{"formula": "InAlSb2", "sg": "P3m1", "case": "on the lattice of GaAlSb2", "xc": "PET-OMAD-S (machine-learned potential)", "remark": "without LO-TO splitting", "ω_max(Γ) [cm^-1]": 334}
{"formula": "KLuSn2O6", "sg": "Amm2", "case": "at 1.5 GPa", "xc": "HSE06@PBE", "calculated bandgap energy [eV]": 3.2}
{"formula": "Sb2Se2Te", "sg": "R3m", "xc": "PBE+D3(BJ)", "atomic volume [Å3/atom]": 28, "experiment": "volume = 28.79 Å³/atom (diffraction)"}
{"formula": "Pb2 Se3 Te3 Zr2", "sg": "#38", "xc": "PET-OMat-S (machine-learned potential)", "formation energy per atom [eV per atom]": -0.7}
{"formula": "simple cubic Sb", "xc": "optB88-vdW", "remark": "doubtful", "density of states N(E) averaged over approximately EF ± 0.2 eV [states/eV per atom]": 0.535}
{"formula": "Bi1 I2 S2 Sb1", "sg": "#31", "xc": "SevenNet-0+D3(BJ) (machine-learned potential)", "remark": "without LO-TO splitting", "ω_max(Γ) [cm^-1]": 280}
{"formula": "C6 Si5 Sn1", "sg": "#8", "xc": "DFT-r2SCAN", "directional harmonic mean hole mass ⟨1/mh*⟩⁻¹ [m_e]": 0.524}
{"formula": "delta-Ni₂Al₃", "sg": "#164", "xc": "EAM (force field)", "atomic volume [Å3/atom]": 16}
{"formula": "Ni6 Pd1 Pt1", "sg": "#123", "xc": "optB88-vdW", "atomic volume [Å3/atom]": 12}
{"formula": "Cs2HBr", "sg": "P4/mmm", "xc": "DFT-PBE", "lowest optical-branch frequency at the BZ center (negative for an imaginary mode) [cm^-1]": 24.16, "mean electronic dielectric constant ε∞": 3.167, "direction-averaged n(0)": 1.780, "birefringence Δn (ne − no)": 0.003}
{"formula": "O2 Sn1", "sg": "#154", "xc": "PET-OMat-S (machine-learned potential)", "arithmetic mean of the Voigt and Reuss shear moduli [GPa]": 7.44, "VRH-averaged elastic modulus E [GPa]": 18.99, "elastic stiffness coefficient c11 [GPa]": 19.15, "elastic stiffness coefficient c12 [GPa]": 9.10, "elastic stiffness coefficient c13 [GPa]": 8.28, "elastic stiffness coefficient c33 [GPa]": 43.99, "experiment": "O2 Sn1 (P42/mnm): shear modulus = 101.8 GPa (single crystal, average of measured elastic constants), Young's modulus = 263 GPa (298 K)"}
{"formula": "Fe2 Mn1 Pt9", "sg": "#123", "xc": "DFT-PBE", "formation energy per atom [eV per atom]": -0.3}
{"formula": "Pt3Se4S2", "case": "sheet", "xc": "HSE06@PBE", "ionisation energy [eV]": 6.4}
{"formula": "Co1 O6 Sr2 Ti1", "sg": "#123", "case": "uniaxial strain ε = +4.5% along [001]", "xc": "DFT-PBEsol", "remark": "doubtful", "strain energy [meV/atom]": 13.22}
{"formula": "As1 In1 K2", "sg": "#194", "xc": "PET-MAD-S 1.6 (machine-learned potential)", "elastic stiffness coefficient c11 [GPa]": -2.26, "elastic stiffness coefficient c12 [GPa]": 50.91, "elastic stiffness coefficient c13 [GPa]": 5.55, "elastic stiffness coefficient c33 [GPa]": 37.99, "elastic stiffness coefficient c44 [GPa]": 9.24}
{"formula": "alpha-quartz SiO₂", "sg": "#154", "case": "external pressure of 1.5 GPa", "xc": "GW (G0W0@PBE)", "calculated minimum vertical band gap [eV]": 9.267, "experiment": "SiO2 (P42/mnm) at ambient pressure: optical gap = 8.75 eV (single crystal, 290 K, optical absorption threshold)"}
{"formula": "C2 Ge2 Si3 Sn1", "sg": "#25", "xc": "DFT-r2SCAN", "formation energy per atom [eV per atom]": 0.3}
{"formula": "cubic K2SnBr6", "sg": "Fm-3m", "case": "on the lattice of K2SeBr6", "xc": "DFT-r2SCAN", "remark": "doubtful", "directional harmonic mean hole mass ⟨1/mh*⟩⁻¹ [m_e]": 1.047}
{"formula": "O4 Sn3 Zn1", "sg": "#99", "case": "external pressure of 2 GPa", "xc": "rev-vdW-DF2", "atomic volume [Å3/atom]": 16}
{"formula": "S10 Sn4 Ta1", "sg": "#164", "case": "uniaxial strain ε = -1.6% along [11̄00]", "xc": "rVV10", "calculated bandgap energy [eV]": 0.0}
{"formula": "Al1 In1 N2", "sg": "#156", "case": "using the GaAlN₂ cell parameters", "xc": "DFT-PBEsol", "calculated minimum vertical band gap [eV]": 0.674, "experiment": "Al0.5In0.5N (alloy, wurtzite, P63mc): optical gap = 2.56 eV (film, sputtered on sapphire, degenerate n-type 10^20-10^21 cm-3, Burstein-Moss shifted)"}
{"formula": "Al1 As1 In1 P1", "sg": "#25", "case": "using the InGaPAs cell parameters", "xc": "DFT-PBEsol", "remark": "without LO-TO splitting", "ω_max(Γ) [cm^-1]": 401}
{"formula": "As1 In3 P2", "sg": "#156", "case": "+0.75% biaxial strain parallel to (0001)", "xc": "GW (G0W0@PBE)", "calculated minimum vertical band gap [eV]": 0.812}
{"formula": "Fe1 Mn1 Ni5 Pd1", "sg": "#123", "case": "-0.75% biaxial strain parallel to (001)", "xc": "DFT-PBEsol", "density of states N(E) averaged over approximately EF ± 0.2 eV [states/eV per atom]": 0.768, "DOS spin polarization near EF [%]": -35.00, "maximum local spin moment [μ_B]": 3.226, "strain energy [meV/atom]": 1.095, "mean in-plane stress (negative in compression) [GPa]": -1.967}